Simulation summary

1. Sn3Si (space group P3m1), -3% biaxial strain in the (0001) plane: GFN1-xTB (tight binding) volume 29.8 Å³/atom
2. NaBiZr2O6 (space group R3): r2SCAN+rVV10 electron effective mass 0.65 m_e
3. CaInAs (space group P3m1): SevenNet-0+D3(BJ) (machine-learned potential) (remark: without LO-TO splitting) highest zone-center phonon 179 cm-1
4. K2HfWF12 (space group Cmmm): PBE volume 19.2 Å³/atom
5. IrPdNi2Si2Ge2 (space group Pm): PBE+rVV10L calculated band gap 0.00 eV
6. zinc blende cadmium monosulfide (space group F-43m), -0.5% biaxial strain in the (001) plane: PBE lowest optical phonon at the zone centre (negative if imaginary) 218.4 cm⁻¹
7. Ti5CN4 (space group C2/m): LDA (remark: doubtful: it includes the strain energy of another functional's geometry) formation energy -2.02 eV/atom
8. HfSi2O6 (space group C222), at 2 GPa: LDA volume 16.2 Å³/atom
9. tetradymite-type Sb2SeTe2 (space group R-3m), +0.8% biaxial strain in the (0001) plane: PET-OMat-S+D3(BJ) (machine-learned potential) volume 30.1 Å³/atom [lab value: unstrained Sb2SeTe2 (R-3m): volume = 30.32 Å³/atom (302 K, diffraction)]
10. YSc2InN4 (space group I4/mmm): PET-MAD-S 1.6 (machine-learned potential) formation energy -1.54 eV/atom
11. SrCuTiO4 (space group I4mm): SevenNet-0 (machine-learned potential) volume 12.0 Å³/atom
12. GeBiSb3Te7 (space group P3m1): SCAN calculated band gap 0.30 eV
13. Ga6AlP2As5 (space group Cm): PBEsol formation energy -0.34 eV/atom
14. ScTaVCo (space group P4mm), on the lattice of ScTaMnCo: PBE mean distance to the nearest neighbour 2.640 Å, mean distance from the V site to its 14 nearest neighbours 2.880 Å
15. δ-tungsten mononitride (space group P-6m2), -1.5% biaxial strain in the (0001) plane: PET-OMAD-S (machine-learned potential) lowest optical phonon at the zone centre (negative if imaginary) 458.0 cm⁻¹
16. Bi3SbTe6 (space group R3m): LDA volume 32.7 Å³/atom
17. CaFCl (space group P63/mmc), +2% biaxial strain in the (11-20) plane: r2SCAN energy relative to the unstrained cell 2.971 meV/atom, mean in-plane stress, positive in tension 1.272 GPa
18. AlGaN2 (space group Pmma): LDA (remark: doubtful: it includes the strain energy of another functional's geometry) formation energy -0.89 eV/atom
19. tetragonal lead(II) titanate (space group P4mm), -2.25% uniaxial strain along [001]: SevenNet-0 (machine-learned potential) energy relative to the unstrained cell 0.464 meV/atom, uniaxial stress, positive in tension -0.423 GPa
20. ZrMoN2 (space group P-6m2): PBEsol lattice constant a 2.937 Å, lattice constant c 5.811 Å, density 8.235 g/cm³, mean distance to the nearest neighbour 2.190 Å, shortest distance from Mo to its first shell of neighbours 2.145 Å, longest distance from Mo to its first shell of neighbours 2.145 Å
21. Sn2HfZrO6 (space group P4/mmm): LAK volume 14.4 Å³/atom
22. Cr3Mn3Zn2C2 (space group P4mm): PBEsol (remark: doubtful) volume 10.9 Å³/atom
23. Mn (elemental manganese) (space group Im-3m): MACE-MPA-0 (machine-learned potential) (remark: not the ground state) volume 11.0 Å³/atom [lab value: Mn (I-43m): volume = 12.20 Å³/atom (diffraction)]
24. cubic SrSnO3 (space group Pm-3m): PBEsol volume 13.4 Å³/atom [lab value: SrSnO3 (Pnma): volume = 13.07 Å³/atom (diffraction)]
25. CaZn5 (space group P6/mmm): r2SCAN (remark: doubtful: it includes the strain energy of another functional's geometry) formation energy -0.25 eV/atom [lab value: formation enthalpy = -138.1 kJ/mol (ξ)]
26. W4S3Se5 (space group P3m1), +2% biaxial strain in the (0001) plane, other dimensions held: PET-MAD-S 1.6+D3(BJ) (machine-learned potential) energy relative to the unstrained cell 12.82 meV/atom, mean in-plane stress, positive in tension 4.984 GPa
27. Y2Sc2InN5 (space group C2/m): r2SCAN (remark: doubtful: it includes the strain energy of another functional's geometry) formation energy -1.63 eV/atom
28. SnBiSbSe4, 2D sheet: HSE06@PBE (remark: doubtful) ionization potential 5.51 eV
29. ScAlB4 (space group Pmmm): RPBE calculated band gap 0.00 eV
30. Hf2V2Si3Ge (space group Pm), +2.4% biaxial strain in the (001) plane: r2SCAN (remark: doubtful) energy relative to the unstrained cell 13.96 meV/atom
31. BaZn2Ga2 (space group P4/nmm): PW91 density of states within about 0.2 eV of the Fermi level 0.477 states/eV per atom
32. Mg3ZnO4 (space group Pm-3m), +2.4% shear strain between [001] and [110]: PBE energy relative to the unstrained cell 2.187 meV/atom, shear stress 3.001 GPa